crystal & space group & system & method & remark & theoretical energy gap [eV] & experimental value \\
\hline
tetragonal NiAgIn$_{4}$ & No. 123 & - & LAK & - & 0.0 & - \\
orthorhombic GaAl$_{5}$P$_{3}$Bi$_{3}$ & No. 25 & - & SCAN0 & doubtful & 0.8 & - \\
monoclinic InGaSe$_{2}$Te & No. 8 & (001)-plane biaxial strain: -1.5% & r2SCAN+D3(BJ) & - & 0.0 & - \\
orthorhombic ZrSi$_{2}$CGe$_{2}$ & No. 44 & (100)-plane biaxial strain: +1.5% & HISS & - & 0.0 & - \\
cubic tricopper nitride & - & - & GGA-PBEsol & - & 0.0 & band gap 1.75 eV \\
rhombohedral Au$_{2}$SnSb & No. 166 & (11$\bar{2}$0)-plane biaxial strain: +0.75% & GGA-PBEsol & - & 0.0 & - \\
YZn2 & Imma & - & PBEsol+SOC & - & 0.0 & - \\
cubic titanium(IV) carbide & - & [111] axis strained uniaxially by -1% & r²SCAN & - & 0.0 & - \\
monoclinic AgMgCuSe$_{2}$ & No. 13 & - & HSE & - & 2.2 & - \\
RuTe2 & Pa-3 & - & HSEsol & - & 0.7 & band gap 0.39 eV (single crystal, optical absorption) \\
trigonal CsRbZn$_{2}$P$_{2}$ & No. 164 & - & RS-DDH & - & 1.2 & - \\
Hf2TiTe3H6 & Cm & - & r²SCAN & doubtful: the gap is so narrow that the bands may be crossed or inverted & 0.1 & - \\
ZrVW4 & F-43m & on the lattice of ZrNbW4 & LAK & - & 0.0 & - \\
tetragonal TiNbGe$_{2}$As$_{2}$ & No. 99 & - & HISS & - & 0.0 & - \\
triclinic Al$_{2}$SeSBr$_{2}$ & No. 2 & constrained to the Al$_{2}$SeSCl$_{2}$ lattice & optB88-vdW & - & 3.3 & - \\
orthorhombic SnCl$_{3}$Br & No. 31 & - & B3LYP & - & 4.4 & - \\